formula, space group, system, method, remark, bulk modulus B0 [GPa], experimental value
B2 YRh, -, -, DFT (PBEsol), -, 122, -
rock-salt CaS, -, +1% uniaxial strain along [001], DFT (PBEsol), -, 60, CaS (Fm-3m): bulk modulus 64 GPa (high-pressure equation of state)
zinc-blende BP, "F-43m, no. 216", at 20 GPa, PET-OMAD-S (machine-learned potential), -, 238, BP (F-43m) at ambient pressure: bulk modulus 173 GPa
antifluorite K2S, -, -, DFT (PBEsol), -, 21, -
Y3AgIr2, P-3m1, -, PET-OMAD-S (machine-learned potential), -, 112, -
B2 HfRu, "Pm-3m, no. 221", -, DFT (PBEsol), -, 216, -
PbCuLi2, "F-43m, no. 216", on the lattice of Li2CuSn, DFT-LDA, -, 82, -
Mg2PI, "R-3m, no. 166", -, PET-OMAD-S (machine-learned potential), -, 46, -
Pb3SrF8, "Pm-3m, no. 221", -, DFT (PBEsol), -, 76, -
LuPd3, "Pm-3m, no. 221", -, DFT (PBEsol), -, 158, -
Si5Sn, R32, -, PET-MAD-S 1.6 (machine-learned potential), -, 66, -
elpasolite BiNaCs2Cl6, -, -, DFT (PBEsol), -, 20, -
Pd2V, "Immm, no. 71", -, PET-OMAD-S (machine-learned potential), -, 212, -
half-Heusler CdLiN, "F-43m, no. 216", -, DFT-LDA, -, 109, -
MgCa3Ge2, "Pn-3m, no. 224", -, DFT (PBEsol), -, 39, -
Mg2Si, "Fm-3m, no. 225", -1.5% uniaxial strain along [001], DFT (PBEsol), -, 58, unstrained Mg2Si (Fm-3m): bulk modulus 55 GPa (Voigt average from measured stiffnesses)
AuCs, "Pm-3m, no. 221", +2.4% biaxial strain in the (110) plane, DFT (PBEsol), -, 13, -
ordered In0.25Sc0.25Al0.5N, "R-3m, no. 166", -, PET-MAD-S 1.6 (machine-learned potential), -, 226, -
omega-phase Ti, -, at 6 GPa, PET-OMAD-S (machine-learned potential), -, 131, Ti (P6/mmm): bulk modulus 107 GPa (equation of state from high pressure-temperature diffraction)
hexagonal La2O3, -, at 8 GPa, PET-OMAD-S (machine-learned potential), doubtful: it relaxed to a cell whose proportions differ from the given one's by over 8%, 74, "La2O3 (P-3m1): bulk modulus 102 GPa (powder, high-pressure X-ray diffraction)"
Pb, "Fm-3m, no. 225", -, DFT (PBEsol), -, 49, "bulk modulus 43 GPa (298 K, isothermal)"
LiBO2, I-42d, +1.5% biaxial strain in the (001) plane, DFT (PBEsol), -, 154, -
Mo2NbZr, "Fm-3m, no. 225", -, r2SCAN meta-GGA, -, 186, -
ordered ZnS0.5Te0.5, "R3m, no. 160", +0.75% biaxial strain in the (0001) plane, DFT (PBEsol), -, 58, -